Simulation summary

As measured, SiC (51-layer polytype, R3m) at ambient pressure has a volume of 10.34 Å³/atom (diffraction). With rev-vdW-DF2, we obtain for hexagonal silicon carbide (#187) (pressurized to 2 GPa) a volume of 13 Å³/atom.
With r²SCAN+rVV10+SOC, we obtain for monoclinic CaMgTl2I6 (#6) a volume of 39 Å³/atom.
Calculations on orthorhombic Mg3SSeTe (#44) with hybrid DFT (HSE06) yield a volume of 27 Å³/atom.
As measured, unstrained Al4SiC4 (P63mc) has a volume of 11.20 Å³/atom (298 K, diffraction). With DFT-PBEsol, we obtain for alpha-Al4SiC4 ((0001) biaxial strain, ε = -1.5%) a volume of 11 Å³/atom.
Calculations on BaAsO3 (R3m) with r²SCAN+D4 yield a volume of 18 Å³/atom.
With DFT (LDA), we obtain for rhombohedral SnSi7 (#146) ((0001) biaxial strain, ε = +3%) a volume of 20 Å³/atom.
With hybrid DFT (HSE06), we obtain for tetragonal CsBaSb (#129) a volume of 53 Å³/atom.
With DFT-PBEsol, we obtain for Ce2Mn2SiGe (P4mm) a volume of 18 Å³/atom.
With BLYP, we obtain for cubic calcium hexafluoroplumbate (#225) (pressurized to 2 GPa) a volume of 20 Å³/atom.
With DFT (r2SCAN), we obtain for InAl3P3Sb (P3m1) a volume of 24 Å³/atom.
With DFT-PBEsol, we obtain for Al5P4As (I-4m2) (at 2 GPa) a volume of 20 Å³/atom.
Calculations on tetragonal Ti2SiPTe2 (#115) with rVV10 yield a volume of 21 Å³/atom.
With hybrid DFT (HSE06), we obtain for ScW5 (P2/m) a volume of 16 Å³/atom.
Calculations on Zn2ZrO4 (Pbam) with SevenNet-l3i5 (machine-learned potential) yield a volume of 12 Å³/atom.
Calculations on Co2HfSi2 (I4/mmm) with r²SCAN-L yield a volume of 13 Å³/atom.
Calculations on YAsTe (P4/nmm) with AM05 yield a volume of 24 Å³/atom.